BiSb3SeTe5 (R3m), +1% biaxial strain in the (0001) plane by MACE-MPA-0+D3(BJ) (machine-learned potential) -> V/N 31 Å3/atom
V3Hf2Ta3C8 (Pm), +3% biaxial strain in the (100) plane, other dimensions held by PBE -> theoretical band gap E<sub>g</sub> 0.0 eV
ordered Ge<sub>0.375</sub>Si<sub>0.625</sub> (Cm), 6 GPa by r2SCAN -> V/N 20 Å3/atom
Pt<sub>4</sub>Ni<sub>2</sub>Ge<sub>3</sub> (Amm2), uniaxial strain ∥ [001]: +1% by optB88-vdW (remark: doubtful) -> density of states within about 0.2 eV of the Fermi energy 0.269 states/eV per atom
ZrS2, sheet, +1.5% biaxial strain in its plane by WC -> conduction band minimum below the vacuum level 6.1 eV
MoMn (Cmmm), uniaxial strain ∥ [100]: +1% by PW91 -> density of states within about 0.2 eV of the Fermi energy 0.973 states/eV per atom, avg. Fermi velocity v<sub>F</sub> 4.377 10⁵ m/s, DOS spin polarization near E<sub>F</sub> 37.35 %, largest on-site spin moment 1.565 μ_B
Ga<sub>3</sub>SbB<sub>2</sub>N<sub>6</sub> (P3m1), keeping the Ga<sub>3</sub>AlB<sub>2</sub>N<sub>6</sub> lattice by vdW-DF-C09 -> theoretical band gap E<sub>g</sub> 0.0 eV
SiGa (I-4m2) by PBEsol -> density of states within about 0.2 eV of the Fermi energy 0.425 states/eV per atom, avg. Fermi velocity v<sub>F</sub> 11.67 10⁵ m/s
3C-SiC (F-43m) by r2SCAN+D3(BJ) (remark: doubtful: it includes the strain energy of another functional's geometry) -> energy relative to the P63mc phase 1.29 meV atom⁻¹
AgZnF<sub>3</sub> (Cmcm), 16 GPa by PW91 -> theoretical band gap E<sub>g</sub> 1.4 eV
GaAl<sub>5</sub>N<sub>6</sub> (P31m), biaxial ε<sub>∥</sub> = +2%, (11-20) plane by PBE -> strain component in the direction normal to (11-20) -1.143 %
high tridymite (SiO<sub>2</sub>), biaxial ε<sub>∥</sub> = +2.4%, (0001) plane by PET-OMat-S+D3(BJ) (machine-learned potential) -> V/N 18 Å3/atom; vs experiment: unstrained SiO2 (P63/mmc): volume = 15.23 Å³/atom (diffraction)
ordered Sn<sub>0.625</sub>Ge<sub>0.375</sub>O (Cm) by vdW-DF-C09 (remark: doubtful: it includes the strain energy of another functional's geometry) -> heat of formation -1.3 eV per atom
ordered WS<sub>0.5</sub>Se<sub>1.5</sub> (Pmn2<sub>1</sub>), biaxial ε<sub>∥</sub> = -1.5%, (001) plane by PBE0@PBE -> theoretical E<sub>g</sub> (direct) 2.189 eV
Nb<sub>2</sub>CSn MAX phase by PBEsol -> density of states within about 0.2 eV of the Fermi energy 0.435 states/eV per atom
Zr<sub>2</sub>SbN<sub>2</sub> (I4/mmm), 2 GPa by PET-OMat-S (machine-learned potential) (remark: without LO-TO splitting) -> ω<sub>max</sub>(Γ) 670 cm^-1